First-principles data

According to MACE-MPA-0 (machine-learned potential), LuSc3AlN5 (space group R3m) has a shear modulus (VRH average) of 145.1 GPa, a Young's modulus (Voigt–Reuss–Hill average) of 352.2 GPa, a stiffness matrix element C11 of 402.5 GPa, a stiffness matrix element C12 of 116.8 GPa, a stiffness matrix element C13 of 87.40 GPa and a stiffness matrix element C33 of 456.1 GPa. At the LDA level, AuGaO2 (space group P4mm) (remark: doubtful) shows an electronic density of states near the Fermi level (within about 0.2 eV) of 0.337 states/eV per atom. At the LDA level, Ga3P2As (space group P3m1) shows a Debye characteristic temperature from elastic data of 405.1 K. According to GGA-PBE, MgSnZn2O4 (space group P-42m) has an atomic volume of 14.0 Å³/atom. At the GGA-PBEsol level, ordered CuCoAs0.5Sb0.5 (space group P4mm) (-0.75% uniaxial deformation along [110]) shows a net magnetic moment μ of 0.00 μB/atom. At the GGA-PBE level, Sr2NBr (space group R-3m) shows a static dielectric constant ε_0 of 15.8. According to GGA-PBE, Pr8MnFe3 (space group P6_3mc) has an atomic volume of 27.1 Å³/atom. At the GGA-PBE level, ordered Ge0.4Si0.6 (space group R-3m) (+3% equibiaxial strain in (11-20)) shows an atomic volume of 22.7 Å³/atom. At the MACE-MPA-0+D3(BJ) (machine-learned potential) level, YLuSc2O6 (space group I-42m) shows a ΔE_f of -3.56 eV atom⁻¹. According to GLLB-SC, SrTiO3 (space group Amm2) has a m_e* of 0.84 mₑ. When SrTiO3 (Pm-3m) is measured, the electron mass is 1.8 mₑ (roughly, a density-of-states mass, at light doping, below 9 K, from the electronic specific heat, on Nb-doped single crystals). At the r²SCAN+D3(BJ) level, CuBiSeCl2 (space group Cmcm) (+2.4% biaxial strain in the (001) plane) shows a cell parameter a of 4.199 Å, a unit-cell parameter b of 13.01 Å, a lattice parameter c of 8.558 Å, a mass per unit volume of 6.000 g/cm^3, an average nearest-neighbour interatomic distance of 2.591 Å and a shortest center-to-vertex distance in the Cl coordination polyhedron of 2.775 Å. According to PBE+D3(BJ)-ATM, LiScS2 (space group R-3m) (-3% equibiaxial strain in (0001)) has a total energy per atom referenced to zero strain of 16.31 meV/atom and a half-trace of the in-plane stress tensor (compression negative) of -5.305 GPa.